Simulation summary

When HgP2 (P63/mmc) is calculated with rev-vdW-DF2, the lowest zone-centre optic mode frequency (negative when imaginary) is 15.91 cm-1. We ran r2SCAN+D3(BJ) on Pt4SSe6Te (P3m1) and found that its C33 is 25.46 GPa, its C44 is 25.34 GPa and its Hill-averaged Poisson ratio is 0.234. When rhombohedral lanthanum cobaltite ((0001) in-plane biaxial strain of +0.5%) is calculated with MS2, the total energy per atom referenced to zero strain is 0.483 meV/atom and the average in-plane normal stress (+ tensile, − compressive) is 1.796 GPa. We ran PBEsol on M'-lutetium tantalate (P2/c) ((100) in-plane biaxial strain of -1%) and found that its conduction-band effective mass is 1.83 mₑ. Experimentally, unstrained Ni4W (I4/m) has a volume of 11.67 Å³/atom (diffraction). When D1a Ni4W ((110) in-plane biaxial strain of -1.5%) is calculated with PBEsol, the atomic volume is 11.1 Å³ per atom. In experiments on GeSe2 (I-42d) at ambient pressure, a = 5.731, c = 9.691 Å (powder X-ray diffraction). In experiments on GeSe2 (layered, α-GeS2 type, P21/c) at ambient pressure, the density is 4.39 g/cm³. When germanium diselenide (I-42d) (at 8 GPa) is calculated with HSE06, the a is 5.182 Å, the c is 9.956 Å, the D_calc is 5.729 g/cm^3, the ⟨dNN⟩ is 2.330 Å, the shortest Se–X distance (X in the first shell) is 2.330 Å and the longest Se bond length in the first coordination shell is 2.330 Å. When MgTi3Ru4 (R-3m) is calculated with PBEsol (remark: without LO-TO splitting), the top zone-centre optical mode is 344 cm-1. When MnHf4 (Ibam) ((001) in-plane biaxial strain of +1%) is calculated with LDA, the theoretical energy gap is 0.00 eV.